First-principles data

## rhombohedral Zr3SeS5 (R3)
DSH+SOC results
theoretical band gap: 1.7 eV

## orthorhombic cobalt manganese nickel boride Co2MnNiB2 (Fmm2), [001]–[100] shear strain: +2.25%
MN15-L results
remark: doubtful
density of states within about 0.2 eV of the Fermi level: 0.789 states/eV per atom
spin polarisation near the Fermi level: 38.16 %
largest spin moment on one atom: 3.757 μB

## Ag2HfSeTe2 (Cmc21)
r2SCAN results
formation energy: -0.6 eV per atom

## CdI2-type HfSe2
PET-OMat-S+D3(BJ) (machine-learned potential) results
mean lattice thermal conductivity at 300 K: 6.863 W/(m K)
lattice thermal conductivity across the c axis at 300 K: 9.303 W/(m K)
lattice thermal conductivity along the c axis at 300 K: 1.984 W/(m K)
mean lattice thermal conductivity at 300 K with a single isotope of each element: 6.941 W/(m K)

## cubic PdSn2 intermetallic (Fm-3m)
PBEsol results
volume: 22 Å³ per atom
experiment: PdSn2 (I41/acd): volume 21.37 Å³/atom (diffraction)

## tetragonal Rh3Cu2In intermetallic (P4/mmm), with the lattice vectors of Rh3Zn2In
rev-vdW-DF2 results
net magnetic moment: 0.2 μB per atom

## tetragonal zirconium titanium silicide ZrTiSi (I4/mmm)
PET-OMat-S (machine-learned potential) results
formation energy: -0.8 eV per atom

## RbLiMgS2 (I-4m2)
PET-OMAD-S (machine-learned potential) results
remark: without LO-TO splitting
highest zone-center phonon frequency: 413 cm⁻¹

## trigonal Rb6Te2SeS (P3)
HSE06 results
lowest optical phonon at the zone centre (negative if imaginary): 49.32 cm⁻¹

## rhombohedral silver aluminum sulfide AgAlS2 (R-3m)
HSE06 results
formation energy: -0.9 eV per atom

## hexagonal Li3Zn intermetallic (P-6m2)
HSE06 results
formation energy: 0.0 eV per atom

## tetragonal ScNb2Al4 intermetallic (I4/mmm), with the lattice vectors of ScW2Al4
r2SCAN results
mean distance to the nearest neighbour: 2.640 Å
mean distance from the Nb site to its 10 nearest neighbours: 2.714 Å

## tetragonal La2Mn4AlGa3C2 (I4mm)
r2SCAN results
net magnetic moment: 0.9 μB per atom

## trigonal CaMg2Bi2 intermetallic (P-3m1), P = 2 GPa
HSE06 results
theoretical smallest direct gap: 1.273 eV

## trigonal strontium lanthanum silver antimonide SrLaAg2Sb2 (P-3m1)
OFR2 results
density of states within about 0.2 eV of the Fermi level: 0.365 states/eV per atom

## trigonal molybdenum tantalum niobium carbide MoTa3Nb2C3 (P3m1)
PBEsol results
remark: doubtful
density of states within about 0.2 eV of the Fermi level: 0.353 states/eV per atom

## cubic Cu3NiAl8 intermetallic (Pm-3m)
PBEsol results
bulk modulus: 108 GPa

## orthorhombic Zr3VCN (Imm2)
PBEsol results
theoretical band gap: 0.0 eV

## orthorhombic Sr6Mg3Zn2Cu intermetallic (Cmmm)
r2SCAN+D4 results
density of states within about 0.4 eV of the Fermi level: 0.777 states/eV per atom

## Pb2Ge2STe3 (R3m)
SevenNet-0 (machine-learned potential) results
remark: without LO-TO splitting
highest zone-center phonon frequency: 199 cm⁻¹

## orthorhombic Ba4SeS2Te (Pmmm)
r2SCAN results
lattice constant a: 4.697 Å
lattice constant b: 6.675 Å
lattice constant c: 9.419 Å
density: 4.611 g/cm³
mean distance to the nearest neighbour: 3.287 Å
shortest distance from S to its first shell of neighbours: 3.298 Å

## monoclinic yttrium scandium oxide YSc3O8 (Cm), under biaxial strain of -1.6% in the (010) plane
PBEsol results
static dielectric constant: 13

## rhombohedral calcium iron silver oxide Ca2FeAgO6 (R-3), with the lattice vectors of Sr2FeAgO6
PBEsol+SOC results
theoretical band gap: 0.0 eV

## tetragonal barium rhodium iridium silicide BaRhIrSi2 (I-4m2)
SG4 results
formation energy: -0.9 eV per atom